Simulation summary

When D023 hafnium trialuminide (I4/mmm, tetragonal) is calculated with HSE06, corrected for spin-orbit coupling, the formation energy is -0.45 eV per atom. Measurements on HfAl3 (I4/mmm) find a formation enthalpy of -148 kJ/mol (give or take 0.021, at 300 K, by direct drop calorimetry).